DFT results

We ran DFT-r2SCAN on orthorhombic CsPbBr3 and found that its computed band gap is 3.25 eV.
We ran mBJ on VAl3O6 (space group R3) and found that its computed band gap is 3.21 eV.
We ran rSCAN on CuMn2InTe4 (space group I-42m) and found that its computed band gap is 1.10 eV.
Experiment gives InTe (I4/mcm) a band gap of 0.22 eV (polycrystal, optical absorption). When InTe (space group R3m) is calculated with PBE+D3 (remark: doubtful: the gap is so narrow that the bands may be crossed or inverted), the computed band gap is 0.13 eV.